DFT results

At the DFT (PBEsol) level, KAgBr2 (P-3m1) shows a cell length a of 4.237 Å and a c of 7.235 Å.
According to SevenNet-l3i5 (machine-learned potential), cooperite (PtS) has a volume of 19.1 Å³/atom. As measured, PtS (P42/mmc) has a volume of 18.36 Å³/atom (diffraction).
At the DFT (PBE) level, Sc2AlN3 (scandium aluminum nitride) (P2/m, #10) shows a theoretical largest eigenvalue gap in the neighborhood of the Fermi level of 0.406 eV and a theoretical electronic gap between occupied and empty levels of 0.406 eV.
According to DFT (PBEsol), NaAu2 (Fd-3m) has an average DOS within approximately ±0.4 eV of the Fermi level of 0.249 states/eV per atom.
According to DFT (r2SCAN), ReW2MoO12 (rhenium tungsten molybdenum oxide) (P4mm, #99) (remark: doubtful: it includes the strain energy of another functional's geometry) has a ΔE_mix vs. P4mm W3MoO12 and P4mm Re3MoO12 of 12.09 meV per atom.
At the DFT (PBE) level, Co2Ir2C (cobalt iridium carbide) (P4/mmm, #123) (remark: doubtful: the cell and its end members may not have kept one structure) shows a ΔE_mix vs. Pm-3m Co4C and Pm-3m Ir4C of -45.91 meV per atom.
At the PET-OMAD-S (machine-learned potential) level, Cd2SSe (P63mc) shows an E_f of -0.59 eV/atom.
At the DFT (r2SCAN) level, the (0 0 1) surface plane of r-TiAl2 (slab thickness = 6.0 Å) shows an average DOS within approximately ±0.2 eV of the Fermi level of 0.384 states/eV per atom.
According to DFT (PBE), the (11-20) surface of Y2ClF (R3m) (5.5 Å film) has an average nearest-neighbor distance ⟨dNN⟩ of 2.433 Å, a film thickness t from the outermost nuclear positions of 4.032 Å and a minimum atomic pair distance r_min of 2.133 Å.
According to DFT (PBEsol), a neutral yttrium-on-indium antisite (Y_In) (site 2 of 2) in Y3In2Al2GaN8 (Cm, #8) (32-atom simulation cell) has an average outward displacement of the defect's nearest neighbors of 0.032 Å and a greatest distance moved by any host atom of 0.198 Å.
At the DFT (PBEsol) level, Li2Ga2SiGe (P-4m2, #115) shows a θD from the mean sound velocity of 408.5 K.
According to DFT (r2SCAN), the (11-20) surface of AlCu (P-6m2) (5.5 Å film) has an average DOS within approximately ±0.2 eV of the Fermi level of 0.459 states/eV per atom.
According to HSE06@PBE, the (0 1 0) surface plane of BeCd4Se2Te3 (Cm, #8) (slab thickness = 4.3 Å) has a theoretical energy band gap of 2.86 eV.
According to rev-vdW-DF2, a neutral vacancy on the sulfur sublattice (V_S) (site 1 of 3) in Ta2PdS6 (tantalum palladium sulfide) (C2/m, #12) (27-atom simulation cell) has an average outward displacement of the defect's nearest neighbors of 0.140 Å and a greatest distance moved by any host atom of 0.275 Å.
According to DFT-LDA, a neutral Cu interstitial in Si7C (P-43m) (32-atom cell) has an average DOS within approximately ±0.4 eV of the Fermi level of 0.185 states/eV per atom.
At the DFT (r2SCAN) level, a neutral vacancy on the antimony sublattice (V_Sb) (site 3 of 3) in Ga2Al2AsSb3 (Pm, #6) (32-atom simulation cell) shows an average outward displacement of the defect's nearest neighbors of -0.323 Å and a greatest distance moved by any host atom of 0.878 Å.
At the PET-OMat-S (machine-learned potential) level, the (100) surface of C11b Cr2Al (I4/mmm) (8.9 Å film) shows a surface formation energy of 2.63 J m-2.
At the DFT (PBEsol) level, the (0 0 1) surface plane of TiTe2 (titanium telluride) (Fd-3m, #227) (slab thickness = 5.4 Å) (remark: doubtful) shows an average DOS within approximately ±0.2 eV of the Fermi level of 0.208 states/eV per atom.
At the DFT (PBE) level, the Fe-Pt-Ni compound FePtNi6 (P4/mmm, #123) shows an average DOS within approximately ±0.4 eV of the Fermi level of 1.217 states/eV per atom, a spin polarization near the Fermi level of -52.85 % and a maximum local spin moment of 2.875 μB.
At the PBE+D3 level, a neutral Ga vacancy in spinel MgGa2O4 (Fd-3m) (28-atom cell, from the pure elements) (remark: doubtful: it includes the strain energy of another functional's geometry) shows a formation energy of 9.56 eV.
At the DFT (r2SCAN) level, the (001) surface of Pt2Mo-type VNi2 (Immm) (3.8 Å film) (remark: doubtful: it includes the strain energy of another functional's geometry) shows a surface formation energy of 3.00 J m-2.
According to DFT-LDA, AlGaP2 (Pmmn) has a volume of 16.0 Å³/atom.
According to DFT (PBEsol), carbon at the nitrogen position (C_N) (next to 3 V and 3 Zr) in Zr2VN3 (zirconium vanadium nitride) (P-3m1, #164) (sublattice concentration 1/12) (remark: doubtful) has a cell length a of 3.145 Å, a c of 7.535 Å, an average distance from the dopant site to its 6 nearest neighbors of 2.132 Å and a relative variation of the volume per atom of 0.739 %.
At the DFT-LDA level, the (100) surface of InGa2Al2P5 (Imm2) (5.8 Å film) shows an average nearest-neighbor distance ⟨dNN⟩ of 2.354 Å, a film thickness t from the outermost nuclear positions of 4.472 Å and a minimum atomic pair distance r_min of 2.319 Å.
According to PET-OMat-S (machine-learned potential), the Ni-Cd-Pb compound Ni2CdPb (P-6m2, #187) has a volume of 18.1 Å³/atom.
According to PET-OMat-S+D3(BJ) (machine-learned potential), HfZr2Se6 (hafnium zirconium selenide) (C2/m, #12) has a volume of 24.3 Å³/atom.
At the PBE+D3(BJ) level, a two-dimensional structure of IrAsI (P3m1, #156) (1 ML) shows an average DOS within approximately ±0.2 eV of the Fermi level of 0.856 states/eV per atom.
According to SevenNet-0 (machine-learned potential), the (11-20) surface plane of Cu2TeSe (P-6m2, #187) (slab thickness = 4.1 Å) has a surface formation energy of 0.07 J m-2.
At the MS2 level, the (010) surface of Al4P3As (Cm) (9.8 Å film) shows an electron affinity (EA) of 4.55 eV.
At the HSE03 level, NaO3I (P213, #198) shows a theoretical energy band gap of 4.87 eV.
According to DFT (PBEsol), the (11-20) surface of Cd3S2Se (P-3m1) (5.8 Å film) has a theoretical energy band gap of 0.00 eV.
According to r²SCAN+D3(BJ), the (0 1 0) surface plane of Ge3Si (Imm2, #44) (13.1 Å thick hydrogen-passivated film) has an IP of 4.38 eV.